Simulation summary

formula; space group; system; functional; remark; result; experiment
CsKSb2O4; C2; -; OFR2; doubtful: it relaxed to a cell whose proportions differ from the given one's by over 8%; energy of formation -1.54 eV/atom; -
HfNb2Mn; Immm; -; MACE-MPA-0 (machine-learned potential); -; lowest optical phonon at the zone centre (negative if imaginary) 105.8 cm⁻¹; -
CaVO2H; P4/mmm; -; r2SCAN+rVV10; "not the ground state; doubtful"; energy of formation -2.22 eV/atom; -
LaGe2Al2; I4/mmm; -; PET-MAD-S 1.6 (machine-learned potential); -; energy of formation -0.47 eV/atom; -
Fe5Ni; P4/mmm, tetragonal; [001] axis strained by +3%, remaining dimensions unchanged; DFT-r2SCAN; not the ground state; "mean distance to the nearest neighbour 2.473 Å; shortest distance from Ni to its first shell of neighbours 2.473 Å; longest distance from Ni to its first shell of neighbours 2.534 Å"; -
3R-WS2; -; -; r2SCAN+rVV10; -; volume 18.1 Å³/atom; volume 17.74 Å³/atom (diffraction)
Pt; Fm-3m; +1% biaxial strain in the (110) plane, other dimensions held; DFT-PBEsol; -; "density of states within about 0.2 eV of the Fermi level 1.820 states/eV per atom; mean Fermi velocity 4.252 10⁵ m/s; Drude plasma energy (mean over directions) 8.688 eV; resistivity times mean free path, ρλ (mean over directions) 3.492 10⁻¹⁶ Ω m²; energy relative to the unstrained cell 5.835 meV/atom; mean in-plane stress, positive in tension 5.880 GPa"; unstrained Pt (Fm-3m): plasma energy 5.1 eV
CdInPS; R3m, rhombohedral; +1.2% axial strain in the [0001] direction; PET-OMAD-S (machine-learned potential); -; "energy relative to the unstrained cell 0.984 meV/atom; uniaxial stress, positive in tension 1.049 GPa"; -
PbTi2O5; Pmmn, orthorhombic; pressure: 1.5 GPa; DFT-r2SCAN; doubtful: two programs disagree under PBEsol; lattice constant c 4.735 Å; -
BeS; P42/mnm; +4.5% biaxial strain in the (001) plane; DFT (LDA); -; calculated smallest direct gap 3.972 eV; -
KAgH2F4; I422, tetragonal; -; vdW-DF2; -; "shear modulus (Hill average) 11.63 GPa; Young's modulus (Hill average) 32.08 GPa; elastic constant C11 57.37 GPa; elastic constant C12 46.60 GPa; elastic constant C13 30.39 GPa"; -
InOF; P2_1/c, monoclinic; -; DFT-HSE06; -; calculated band gap 2.64 eV; -
Rb3ScAl2Sb3H3; R3; -; DFT-PBEsol; -; energy of formation -0.36 eV/atom; -
Co2PbGe2; P-3m1; -; DFT-r2SCAN; -; density of states within about 0.2 eV of the Fermi level 0.637 states/eV per atom; -
MgSnO3; Cmcm, orthorhombic; -; RS-DDH; -; calculated band gap 4.60 eV; MgSnO3 (phase not stated): optical gap 3.38 eV (film, direct allowed, spray-deposited from 1:1 Mg:Sn solution, annealed at 500 C, Tauc plot)
Sc2AlGaN4; C2/m, monoclinic; (001) plane strained biaxially by -1.2%; DFT-PBEsol; -; volume 9.9 Å³/atom; -
Ca2Sb; P4/nmm, tetragonal; -; DFT-r2SCAN; -; energy of formation -0.95 eV/atom; -
Cd3Be3S5Te; P3m1, trigonal; -; r2SCAN+D4; -; density of states within about 0.4 eV of the Fermi level 0.043 states/eV per atom; -
ScNi2Al; P6_3/mmc, hexagonal; -; MS-B86bl; -; density of states within about 0.2 eV of the Fermi level 0.771 states/eV per atom; -
V2Mo3; R-3m, rhombohedral; -; DFT-HSE06; -; volume 14.4 Å³/atom; -
NaLiSn2Cl6; R3; -; DFT-r2SCAN; -; static permittivity 8.0; -
C15 NbCr2; -; -; HSEsol; without LO-TO splitting; top optical phonon 423 cm-1; -
alpha-B; R-3m, rhombohedral; [11-20] axis strained by +1.5%, remaining dimensions unchanged; DFT-r2SCAN; -; "energy relative to the unstrained cell 2.134 meV/atom; uniaxial stress, positive in tension 6.378 GPa"; -
BaIn2S2Se2; Cccm, orthorhombic; -; DFT-r2SCAN; -; "density 4.601 g/cm³; mean distance to the nearest neighbour 2.624 Å; lattice constant a 6.710 Å; lattice constant b 11.28 Å; lattice constant c 11.23 Å; mean distance from the In site to its 4 nearest neighbours 2.555 Å"; -
Sc3ZrCu2; P4/mmm; -; DFT-HSE06; -; volume 19.6 Å³/atom; -
YMn2Si2; I4/mmm; -; DFT-HSE06; -; net moment 1.57 μB/atom; -
half-Heusler NbIrSn; -; (001) plane strained biaxially by -1.6%; optB86b-vdW; -; "energy relative to the unstrained cell 8.748 meV/atom; mean in-plane stress, positive in tension -4.381 GPa"; -
Ta2GaC; R-3m, rhombohedral; -; DFT-PBEsol; -; calculated band gap 0.00 eV; -
NbF2Cl2; P2/c, monoclinic; pressure: 4.5 GPa; r2SCAN+D3(BJ); without LO-TO splitting; top optical phonon 539 cm-1; -
Li2Hg2TeSe; C2/m, monoclinic; -; DFT-PBEsol; -; elastic Debye temperature 132.6 K; -
AlBN2; Pmc2_1, orthorhombic; pressure: 6 GPa; DFT-r2SCAN; -; volume 7.9 Å³/atom; -
PdNi2Zn; P4/mmm, tetragonal; -; DFT-HSE06; -; energy of formation -0.34 eV/atom; -